| Formula | Space group | Case | Method | Remark | Result | lab value |
|---|---|---|---|---|---|---|
| reidite (zirconium silicate) | I41/a, No. 88 | As atom occupying a Si lattice site (As_Si), 1 in 4 | HSE06 | - | computed widest gap near the Fermi level 2.595 eV; computed gap between filled and empty levels 1.714 eV; net spin moment of the cell 1 μB; largest spin moment on one atom 0.190 μB | undoped ZrSiO4 (body-centred tetragonal, I41/amd): band gap = 6.5 eV (approximate experimental value) |
| trigonal Sn2GeSe3 | P3m1, No. 156 | (11-20) face, 6.2 Å film | PBEsol | - | surface energy 0.43 J/m² | - |
| ErCu2In | Fm-3m | - | PBEsol+U+SOC | - | magnetic moment 0.72 μB per atom | - |
| Tl4ZrS4 | C2/m | Cs substituting for Tl (4-fold site), 1 in 12 | r²SCAN+rVV10 | - | lattice constant a 14.11 Å; lattice constant b 3.852 Å; lattice constant c 10.64 Å; mean distance from the doped site to its 4 nearest neighbours 3.306 Å; change in volume per atom 3.164 % | - |
| delafossite AgInO2 | R-3m | Hg substituting for In, 1 in 7 | LDA | doubtful: it includes the strain energy of another functional's geometry | substitution energy 4.20 eV | - |
| monoclinic BaTeSe2 | C2/c, No. 15 | - | HSE06 | - | electron effective mass 0.22 electron masses | - |
| monoclinic MgBeGe2P4 | C2, No. 5 | - | WC | doubtful: it includes the strain energy of another functional's geometry | energy of mixing from MgGeP2 and BeGeP2 in the I-42d structure 45.92 meV/atom | - |
| orthorhombic RuWO5 | Amm2, No. 38 | (110) face, 5.4 Å film | r²SCAN | - | mean distance to the nearest neighbour 1.781 Å; distance between the film's outermost nuclei 7.077 Å; shortest distance between two atoms 1.656 Å | - |
| Ca2ZnO3 | Immm | (010) surface, 14.0 Å film | PBEsol | - | surface energy 0.62 J/m² | - |
| tetragonal TaRh2Zn | I4/mmm, No. 139 | (100) face, 10.2 Å film | WC | - | work function 4.39 eV | - |
| MgPt4Ni3Pd | Fmm2 | - | MACE-MPA-0 (machine-learned potential) | - | formation energy -0.21 eV per atom | - |
| NaCl-type cerium nitride | - | - | r²SCAN | - | lattice constant a 5.037 Å; density 8.013 g/cm³; mean distance to the nearest neighbour 2.518 Å; shortest distance between two atoms 2.518 Å | a = 5.022 Å (powder), density = 7.89 g/cm³ |
| tetragonal ZrTi3Au4In8 | I4/mmm, No. 139 | - | SOGGA | - | density of states within about 0.4 eV of the Fermi level 0.500 states/eV per atom; energy of mixing from TiAuIn2 and ZrAuIn2 in the P4/mmm structure 4.248 meV/atom | - |
| monoclinic CdHgZn6Te3Se5 | Cm, No. 8 | - | r²SCAN | - | formation energy -0.62 eV per atom | - |
| tetragonal Ta5RhPt4 | P4/mmm, No. 123 | neutral Pt vacancy defect (Vac_Pt) (site 2 of 2), 40-atom cell | TM | - | density of states within about 0.4 eV of the Fermi level 0.675 states/eV per atom | - |
| orthorhombic Ti5NbCo6 | Immm, No. 71 | - | MACE-MPA-0 (machine-learned potential) | - | shear modulus (Hill average) 49.34 GPa; Young's modulus (Hill average) 134.5 GPa; Poisson's ratio (Hill average) 0.363; longitudinal speed of sound in a polycrystal 5.675 km/s; transverse speed of sound in a polycrystal 2.634 km/s; elastic Debye temperature 372.4 K | - |
| monoclinic Cu2Sb2Se5 | C2/m, No. 12 | - | rVV10 | - | volume 25.9 Å³ per atom | - |
| rhombohedral TbTlSe2 | R-3m, No. 166 | (11-20) face, 6.2 Å film | HSE06 | - | computed band gap 1.28 eV | - |
| monoclinic Zn3Ta2O8 | C2/c, No. 15 | Au atom occupying a Zn lattice site (Au_Zn) (site 2 of 2), 1 in 6 | GW (G0W0@r²SCAN) | - | computed widest gap near the Fermi level 2.039 eV; computed gap between filled and empty levels 2.039 eV | undoped Zn3Ta2O8 (C2/c): band gap = 4.5 eV (powder, UV-Vis diffuse reflectance) |
| tetragonal lanthanum antimonide | P4/mmm, No. 123 | (110) face, 14.6 Å film | PBEsol | doubtful | work function 3.55 eV | - |
| perovskite YRuO3 | - | - | HSEsol | - | largest spin moment on one atom 0.695 μB | ordered moment = 0.33 μB (for Ru, 1.7 K, neutron powder diffraction) |
| monoclinic SbS2 | C2/m, No. 12 | Te atom occupying a Sb lattice site (Te_Sb) (site 2 of 2), 1 in 12 | optB88-vdW | doubtful: it includes the strain energy of another functional's geometry | substitution energy 1.73 eV | - |
| Ti2Cr2CuTe8 | Imm2 | - | SevenNet-l3i5 (machine-learned potential) | - | transverse speed of sound in a polycrystal 1.429 km/s; elastic Debye temperature 159.4 K | - |
| tetragonal MgScZr | P4/nmm, No. 129 | neutral O interstitial (O_i), 24-atom cell, from the pure elements | r²SCAN | - | formation energy -5.89 eV | - |